{"compound": "cubic Al3Np", "space_group": "No. 221", "method": "rev-vdW-DF2+SOC", "largest atomic spin magnetic moment [μ_B]": 3.353, "largest magnitude of the atomic orbital moment μ_L [μ_B]": 2.438, "lab value": "ordered moment = 1.3 μB (polycrystal, for Np, neutron diffraction and 237Np Mössbauer spectroscopy)"}